How well do first-principles methods describe Na8SnSb4 (Fd-3m)?

Volume: calculated: r²SCAN+rVV10 30.65 Å³/atom | expt.: 31.27 Å³/atom (diffraction)